{"formula": "orthorhombic Cd3S2Se2Zn", "sg": "Fmm2", "xc": "GGA-PBE", "mean atomic volume [Å3/atom]": 26.2}
{"formula": "vacancy-ordered double perovskite cesium tin(IV) iodide", "xc": "MACE-MPA-0 (machine-learned potential)", "mean atomic volume [Å3/atom]": 48.2, "observed": "volume 43.67 Å³/atom (293 K, diffraction)"}
{"formula": "cubic Cd4Se3Te", "sg": "P-43m", "xc": "PET-MAD-S 1.6+D3(BJ) (machine-learned potential)", "mean atomic volume [Å3/atom]": 29.9}
{"formula": "hexagonal MoNbS4", "sg": "P-6m2", "xc": "optB88-vdW", "mean atomic volume [Å3/atom]": 18.9}
{"formula": "rhombohedral SiSn3", "sg": "R3m", "xc": "GGA-PBE", "mean atomic volume [Å3/atom]": 32.0}
{"formula": "monoclinic MoTe4W", "sg": "C2/m", "xc": "rev-vdW-DF2", "mean atomic volume [Å3/atom]": 25.4}
{"formula": "trigonal Al8S3Se3Te2", "sg": "P3m1", "xc": "PBE+D3(BJ)+SOC", "mean atomic volume [Å3/atom]": 24.7}
{"formula": "Ni2In-type GeMnNi", "xc": "SevenNet-0 (machine-learned potential)", "mean atomic volume [Å3/atom]": 12.6}
{"formula": "monoclinic Cd2HfO6Sn", "sg": "Cm", "xc": "GGA-PBEsol", "mean atomic volume [Å3/atom]": 13.5}
{"formula": "orthorhombic NiPtSi2", "sg": "Pmc21", "xc": "GGA-PBE", "mean atomic volume [Å3/atom]": 13.8}
{"formula": "tetragonal NbO6Rb2Ta", "sg": "I4mm", "xc": "SevenNet-l3i5+D3(BJ) (machine-learned potential)", "mean atomic volume [Å3/atom]": 16.7}
{"formula": "Pb2SnS2Te", "sg": "P3m1", "xc": "PET-MAD-S 1.6 (machine-learned potential)", "mean atomic volume [Å3/atom]": 28.7}